Task: estimate the LDA result for galena (PbS) in No. 225 (+1% uniaxial strain along [110], other dimensions held) (remark: without LO-TO splitting).
Answer: top optical phonon 79 cm-1
When unstrained PbS (Fm-3m) is measured, the highest zone-centre phonon is 65.04 cm⁻¹ (300 K, zone-centre TO phonon).

Q: What does PET-OMAD-S (machine-learned potential) give for Sr3Li3P2Sb in No. 189 (remark: without LO-TO splitting)?
A: The top optical phonon is 348 cm-1.

Q: What does PET-MAD-S 1.6 (machine-learned potential) give for L12 CuAu3 (+1% biaxial strain in the (110) plane) (remark: without LO-TO splitting)?
A: The top optical phonon is 151 cm-1.

Q: What does BEEF-vdW give for 1T-NbTe2 in No. 164 (at 1 GPa) (remark: without LO-TO splitting)?
A: The top optical phonon is 256 cm-1.
In experiments on NbTe2 (monoclinic distorted 1T, C2/m) at ambient pressure, the highest zone-centre phonon is 254.1 cm⁻¹ (Raman spectroscopy).

Q: What does PET-OMat-S (machine-learned potential) give for La6AsP3Se2 in No. 5 (+1.6% biaxial strain in the (100) plane) (remark: without LO-TO splitting)?
A: The top optical phonon is 243 cm-1.

Task: estimate the PET-MAD-S 1.6 (machine-learned potential) result for LaRa2PO6 in No. 225 (remark: without LO-TO splitting).
Answer: top optical phonon 700 cm-1

Q: What does r²SCAN give for InLu2 in No. 194 (remark: without LO-TO splitting)?
A: The top optical phonon is 144 cm-1.

Q: What does PET-OMat-S (machine-learned potential) give for Ga2Al3As4Sb in R3m (remark: without LO-TO splitting)?
A: The top optical phonon is 359 cm-1.

Q: What does HSE give for ordered BeTe0.75Se0.25 in No. 38 (+3% biaxial strain in the (010) plane) (remark: without LO-TO splitting)?
A: The top optical phonon is 510 cm-1.

Q: What does MACE-MPA-0 (machine-learned potential) give for CdKCsO2 in No. 12 (remark: without LO-TO splitting)?
A: The top optical phonon is 444 cm-1.

Q: What does r²SCAN give for Al3GaN3P in No. 8 (+3% biaxial strain in the (010) plane, other dimensions held) (remark: without LO-TO splitting)?
A: The top optical phonon is 626 cm-1.

Task: estimate the rVV10 result for ordered GaSe0.5S0.5 in No. 160 (+1% uniaxial strain along [1-100], other dimensions held) (remark: without LO-TO splitting).
Answer: top optical phonon 320 cm-1
When unstrained GaSe0.5S0.5 (alloy, layered hexagonal, P63/mmc) is measured, the highest zone-centre phonon is 340 cm⁻¹ (Raman spectroscopy).

Task: estimate the GGA-PBEsol result for WTaHf2C4 in No. 139 (remark: without LO-TO splitting).
Answer: top optical phonon 696 cm-1

Task: estimate the r²SCAN result for ordered Ga0.5Al0.5BN2 in No. 38 (-2.25% biaxial strain in the (001) plane) (remark: without LO-TO splitting).
Answer: top optical phonon 982 cm-1

Task: estimate the PET-OMat-S (machine-learned potential) result for fluorite-type LuH2 in Fm-3m (remark: without LO-TO splitting).
Answer: top optical phonon 1185 cm-1
In experiments on it, the highest zone-centre phonon is 1200 cm⁻¹ (powder, Raman spectroscopy).

Q: What does rVV10 give for LaIBr2 in Cmc21 (+2% uniaxial strain along [100], other dimensions held) (remark: without LO-TO splitting)?
A: The top optical phonon is 153 cm-1.

Q: What does LDA give for TlYGeCl6 in No. 149 (remark: without LO-TO splitting)?
A: The top optical phonon is 266 cm-1.

Task: estimate the GGA-PBEsol result for Ge2AlTaO6 in No. 166 (remark: without LO-TO splitting).
Answer: top optical phonon 842 cm-1

Q: What does r²SCAN give for HgPbSSe in No. 156 (remark: without LO-TO splitting)?
A: The top optical phonon is 278 cm-1.

Task: estimate the optB88-vdW result for CaCsP in No. 129 (remark: without LO-TO splitting).
Answer: top optical phonon 242 cm-1

Q: What does r²SCAN give for Rb2SeBr4 in No. 139 (+1% biaxial strain in the (110) plane) (remark: without LO-TO splitting)?
A: The top optical phonon is 167 cm-1.

Task: estimate the LDA result for Li2AlRhO4 in P2/m (remark: without LO-TO splitting).
Answer: top optical phonon 639 cm-1

Q: What does SOGGA give for Al2TeSe4 in No. 87 (-1% uniaxial strain along [110]) (remark: without LO-TO splitting)?
A: The top optical phonon is 402 cm-1.

Q: What does HSE give for LaAg2Al2 in I4/mmm (+0.75% biaxial strain in the (110) plane) (remark: without LO-TO splitting)?
A: The top optical phonon is 332 cm-1.